{"formula": "CuPt", "sg": "No. 221", "xc": "DFT-r2SCAN", "D_calc [g/cm^3]": 16.00, "mean nearest-neighbour distance [Å]": 2.593, "lattice constant a [Å]": 2.994, "minimum nearest-neighbour distance for Pt [Å]": 2.593, "expt.": "CuPt (hongshiite, R-3m): density = 15.75 g/cm³"}
{"formula": "rock-salt ZrC", "sg": "Fm-3m", "xc": "DFT-PBEsol", "remark": "doubtful", "cell volume per atom [A^3/atom]": 12.7, "expt.": "volume = 12.98 Å³/atom (298 K, diffraction)"}
{"formula": "Fe3Pt2Ni5", "sg": "C2/m", "xc": "EAM (force field)", "remark": "without LO-TO splitting", "highest-frequency Γ mode without LO–TO splitting [cm^-1]": 296}
{"formula": "lead metagermanate", "sg": "No. 155", "xc": "DFT-PBE", "remark": "without LO-TO splitting", "highest-frequency Γ mode without LO–TO splitting [cm^-1]": 650}
{"formula": "TaVSe5", "sg": "I4mm", "case": "at 4 GPa", "xc": "DFT-PBE", "cell volume per atom [A^3/atom]": 33.9}
{"formula": "IrRuSi₄", "sg": "No. 166", "case": "at 2.5 GPa", "xc": "LAK", "near-Fermi-level density of states (DOS, window half-width ≈ 0.2 eV) [states/eV per atom]": 0.350}
{"formula": "Li2AgP", "sg": "P63/mmc", "xc": "DFT-r2SCAN", "cell volume per atom [A^3/atom]": 15.5}
{"formula": "Zn₂CdMgTe₄", "sg": "No. 8", "case": "+0.75% biaxial strain in the (001) plane", "xc": "PET-OMAD-S (machine-learned potential)", "E(ε) − E(0) [meV per atom]": 0.621, "average in-plane stress (tensile positive) [GPa]": 0.427}
{"formula": "CsCl-type PtSc", "xc": "rev-vdW-DF2", "single-crystal elastic constant C44 [GPa]": 59.37, "VRH Poisson's ratio": 0.363, "polycrystalline longitudinal elastic wave velocity vl [km/s]": 4.275, "isotropic aggregate VS [km/s]": 1.984, "Debye temperature from elastic constants [K]": 255.6, "expt.": "Debye temperature = 227 K (CsCl type, calorimetric, extrapolated to 0 K)"}
{"formula": "W₄N₃", "sg": "No. 139", "case": "at 2 GPa", "xc": "DFT-PBE", "near-Fermi-level density of states (DOS, window half-width ≈ 0.2 eV) [states/eV per atom]": 0.686}
{"formula": "C", "sg": "Fd-3m", "case": "+0.75% biaxial strain in the (111) plane", "xc": "GW (G0W0 from PBE)", "calculated band-gap energy [eV]": 5.33, "expt.": "unstrained C (diamond II, Fd-3m): band gap = 5.47 eV"}
{"formula": "zirconium orthosilicate", "sg": "No. 8", "xc": "DFT-PBEsol", "cell volume per atom [A^3/atom]": 23.4, "expt.": "ZrSiO4 (I41/amd): volume = 10.94 Å³/atom (diffraction)"}
{"formula": "HfZr3TiN5", "sg": "Cm", "case": "+2.4% uniaxial strain along [001], other dimensions held", "xc": "DFT-PBEsol", "near-Fermi-level density of states (DOS, window half-width ≈ 0.2 eV) [states/eV per atom]": 0.371, "E(ε) − E(0) [meV per atom]": 8.507, "uniaxial stress (+ tensile, − compressive) [GPa]": 10.10}
{"formula": "platinum(IV) sulfide", "sg": "No. 164", "xc": "GFN1-xTB (tight binding)", "remark": "without LO-TO splitting", "highest-frequency Γ mode without LO–TO splitting [cm^-1]": 255, "expt.": "PtS2 (P-3m1): highest zone-centre phonon = 343 cm⁻¹ (film, Raman)"}
{"formula": "PbScAsI₂", "sg": "No. 187", "xc": "optB88-vdW", "mh* (harmonic average over directions) [mₑ]": 0.785}
{"formula": "Mo6SbSe8", "sg": "R-3", "case": "on the lattice of Mo6SbS8", "xc": "DFT-PBE", "near-Fermi-level density of states (DOS, window half-width ≈ 0.4 eV) [states/eV per atom]": 0.354}
{"formula": "Mo₃ReTe₈", "sg": "No. 44", "xc": "DFT-PBE", "near-Fermi-level density of states (DOS, window half-width ≈ 0.4 eV) [states/eV per atom]": 0.222}
{"formula": "rock-salt TaC", "sg": "Fm-3m", "xc": "PET-OMAD-S (machine-learned potential)", "polycrystalline longitudinal elastic wave velocity vl [km/s]": 5.938, "isotropic aggregate VS [km/s]": 3.272, "Debye temperature from elastic constants [K]": 489.0, "expt.": "Debye temperature = 572 K (NaCl type, from elastic constants)"}
{"formula": "HgBeS₂", "sg": "No. 123", "xc": "PET-MAD-S 1.6 (machine-learned potential)", "ΔHf [eV/atom]": -0.07}
{"formula": "Hg₃Mg₃S₅Se", "sg": "No. 156", "case": "on the lattice of Mg3Pb3S5Se", "xc": "DFT-PBEsol", "mean nearest-neighbour distance [Å]": 2.744, "average of the 6 shortest interatomic distances from the Hg site [Å]": 2.850}
{"formula": "Sn₃ScSi₄", "sg": "No. 221", "xc": "MACE-MPA-0 (machine-learned potential)", "ΔHf [eV/atom]": 0.21}
{"formula": "VTaSe4", "sg": "P-6m2", "case": "spins alternating (10-10) planes", "xc": "DFT-PBE", "magnetic moment per atom [μ_B/atom]": 0.00}
{"formula": "diamond-cubic germanium", "sg": "No. 227", "xc": "DFT-r2SCAN", "lattice constant a [Å]": 5.675, "D_calc [g/cm^3]": 5.279, "mean nearest-neighbour distance [Å]": 2.457, "expt.": "a = 5.658 Å (diamond, 298 K), density = 5.323 g/cm³ (at STP)"}
{"formula": "In₇P₅As₂", "sg": "No. 44", "case": "Imm2 order with 29% unlike pairs", "xc": "PET-OMat-S (machine-learned potential)", "ΔHf [eV/atom]": -0.23}